How well do first-principles methods describe C2H10MgN8O4 (P21/c)?

### Volume
| source | value | notes |
|---|---|---|
| r²SCAN+rVV10 | 8.81 Å³/atom | calculated |
| expt. | 9.19 Å³/atom | 173 K, diffraction |